compound, symmetry, case, experiment, functional, remark, result
CrO (chromium monoxide), P4_2/mmc, same cell size and shape as CuO, -, r2SCAN+rVV10, -, magnetic moment 1.68 μ_B/atom
Bi2S2Se, Pnnm, -, -, DFT-r2SCAN, -, E_form -0.37 eV/atom
CrCo2, Cm, -, -, MACE-MPA-0 (machine-learned potential), -, Hill shear modulus 85.65 GPa; isotropic Young's modulus in the Voigt–Reuss–Hill (VRH) scheme 226.6 GPa; ν_H 0.323; polycrystalline longitudinal sound velocity 6.115 km s⁻¹; polycrystalline shear wave velocity 3.128 km s⁻¹; Debye temperature from elastic constants 472.8 K
C6H11NO2, P-1, "+1.5% strain along [010], no Poisson relaxation", -, r2SCAN+D3(BJ)-ATM, doubtful: a label or description may not fit the structure that was computed, direction-averaged hole mass m_h (harmonic mean) 5.535 m_e; uniaxial stress σ (positive in tension) 0.381 GPa
Ru2Al3, I4/mmm, +0.75% strain applied along the [100] axis, -, DFT-r2SCAN, -, mean atomic volume 13.6 A^3/atom
AgAlSe2 (silver aluminum diselenide), R3m, -, -, SevenNet-0 (machine-learned potential), -, E_form -0.49 eV/atom
CsIrS2, P63/mmc, -, -, HISS, -, calculated band gap E_g 2.83 eV
Hf2Nb3Te4, Cm, -, -, DFT-HSE06, -, electronic DOS in a window of about ±0.2 eV centered on the Fermi energy 0.344 states/eV per atom
CaSbO3, R-3, shear strain of +3% between the [11-20] and [0001] directions, -, DFT-HSE06, -, optical reflectance for 589 nm light 14.54 %; refractive index at 589 nm 2.233; extinction coefficient k at 589 nm 0.000; refractive index at 193 nm 2.314; extinction coefficient k at 193 nm 0.737
Ca3Au2Zn2Sb4, P-3m1, (0001) in-plane biaxial strain of -1.2%, -, DFT-r2SCAN, -, "electronic DOS in a window of about ±0.4 eV centered on the Fermi energy 0.143 states/eV per atom; energy difference ΔE with respect to the unstrained lattice 3.846 meV per atom; average in-plane normal stress (+ tensile, − compressive) -1.958 GPa"
Na2MoF6, P-31m, (10-10) in-plane biaxial strain of +1.5%, -, DFT-HSE06, -, magnetic moment 0.22 μ_B/atom
AgSbS2 (silver antimony disulfide), Pnma, under an applied pressure of 3 GPa, AgSbS2 (C2/c) at ambient pressure: volume 23.17 Å³/atom (diffraction), DFT-r2SCAN, -, mean atomic volume 22.3 A^3/atom
Mn2Fe4CoNi5, Pmm2, +0.5% strain applied along the [010] axis, -, MEAM (force field), -, mean atomic volume 11.6 A^3/atom
TaCr2BC, Pmc2_1, same cell size and shape as TaMo2BC, -, MN15-L, -, electronic DOS in a window of about ±0.2 eV centered on the Fermi energy 0.683 states/eV per atom; spin polarization around the Fermi energy 41.19 %; largest local magnetic moment (spin contribution) 2.323 μ_B
SrPbH2O2ClBr, P3m1, +0.8% strain applied along the [11-20] axis, -, DFT-PBEsol, -, mean atomic volume 19.0 A^3/atom
IrTi7, Fm-3m, -, -, vdW-DF, -, electronic DOS in a window of about ±0.2 eV centered on the Fermi energy 1.828 states/eV per atom
MnCoPd2Pt8, I4mm, -, -, DFT-HSE06, doubtful: it includes the strain energy of another functional's geometry, E_form -0.26 eV/atom
La2ScTe, Cmme, same cell size and shape as La2BiTe, -, DFT-HSE06, -, electronic DOS in a window of about ±0.4 eV centered on the Fermi energy 1.046 states/eV per atom
RbZn4As3, P4/mmm, -, "volume 22.52 Å³/atom (200 K, diffraction)", MACE-MPA-0 (machine-learned potential), -, mean atomic volume 23.5 A^3/atom
Ni3In2Bi, P-6m2, -, -, DFT (LDA), -, electronic DOS in a window of about ±0.4 eV centered on the Fermi energy 0.517 states/eV per atom
V6Cu3Ag, Amm2, (100) in-plane biaxial strain of -1%, -, SevenNet-0 (machine-learned potential), doubtful: it relaxed to a cell whose proportions differ from the given one's by over 8%, mean atomic volume 13.4 A^3/atom
Mn6BGe2, P-62m, +1.5% uniaxial strain along [11-20], -, PBEsol+DMFT, -, calculated band gap E_g 0.00 eV
Ta3PdAu2, P4/mmm, same cell size and shape as Ta3PdPt2, -, SOGGA11, -, electronic DOS in a window of about ±0.2 eV centered on the Fermi energy 0.602 states/eV per atom
K2MnGeF6, R-3, -, -, DFT-PBEsol, -, E_form -2.44 eV/atom